Computed values

compound	space group	case	functional	remark	calculated band gap Eg [eV]	measured
CaRhAsF(100)	P4/nmm, no. 129	10.0 Å slab	r2SCAN	-	0.0	-
CdGa2GeO6(001)	C2/c, no. 15	7.9 Å slab	PBEsol	-	1.1	-
Mg2SeI2	R-3m, no. 166	atomically thin sheet, layer count 3	HSE12	-	3.8	-
strontium molybdenum tungsten oxide Sr2MoWO8	I-4m2, no. 119	-	HSE12s	-	6.0	-
intermetallic NbPtCu	-	(11-20)-oriented film, t ≈ 9 Å, outermost Cu atoms replaced with Ni	HSE06	-	0.0	-
Hf2SnS5Se	Cm, no. 8	-	TPSS	-	0.7	-
manganese titanium selenide Mn2TiSe4	Cm, no. 8	(010) slab, 5.2 Å slab	PBEsol	-	0.0	-
Ag2Al2SSe3	C2	-	HSE06	-	2.5	-
AgCNTe	Pnnm, no. 58	-	vdW-DF2	-	1.9	-
intermetallic WRhNi6	I4/mmm, no. 139	-	HISS	-	0.0	-
NaBaSrO6At	F-43m	-	DD-RSH-CAM	-	4.3	-
magnesium cadmium copper silicide MgCdCu3Si	P63mc, no. 186	-	TM	-	0.0	-
NiAg2Ir4	Cm	-	MS-PBEl	-	0.0	-
lanthanum nickel copper silicide LaNiCuSi2	P4/nmm, no. 129	(100) slab, 6.1 Å slab	PBEsol	-	0.0	-
SrAc2S2H4	I4/mmm	-	r2SCAN+SOC	-	1.7	-
intermetallic CaY5Ag3	Amm2, no. 38	-	rMS-RPBEl	-	0.0	-
Rb3CrF6	Fm-3m	-	vdW-DF	-	2.7	-
scandium ruthenium cobalt carbide ScRuCo2C	P4/mmm, no. 123	-	r2SCAN	-	0.0	-
hexagonal lutetium oxide	-	-	r2SCAN	-	4.5	Lu2O3 (cubic, Ia-3): band gap = 5.8 eV
intermetallic Ta3Nb4(110)	I4/mmm, no. 139	11.6 Å slab	HSE12s	-	0.0	-
wolframite indium tantalate	P2/c, no. 13	-	LDA	-	3.5	-
NbCoP	P-62m	(10-10) surface, 15.6 Å film	PBEsol	-	0.0	-
TiIrCo4	F-43m	-	WC	-	0.0	-
lanthanum silver silicide La2AgSi2	C2/m, no. 12	-	HSEsol	-	0.0	-
intermetallic MgYZn(10-10)	P-62m, no. 189	6.4 Å slab	r2SCAN	-	0.0	-
Y3CuAl5	P-62m	(10-10) surface, 12.0 Å film	vdW-DF3-opt1	-	0.0	-
YNbN2	Pnma	(100) surface, 8.4 Å film	HSE06	-	0.4	-
intermetallic Ti6Co2NiPd3	Cmmm, no. 65	-	WC	-	0.0	-
Pb3SeTe2(010)	C2/c, no. 15	6.7 Å slab	r2SCAN	doubtful: the gap is so narrow that the bands may be crossed or inverted	0.1	-
Zr3In	P63/mmc	(0001) surface, 10.3 Å film	r2SCAN	-	0.0	-
KIrF6 (potassium hexafluoroiridate(V))	R-3m, no. 166	(11-20) slab, 3.8 Å slab	r2SCAN+rVV10	-	0.4	-
CuGeO3 (copper germanate)	C2/m, no. 12	atomically thin sheet, number of layers: 1	HSE06+D3	not the ground state	3.6	bulk CuGeO3 (orthorhombic chain germanate, Pmma): band gap = 3.5 eV (optical absorption)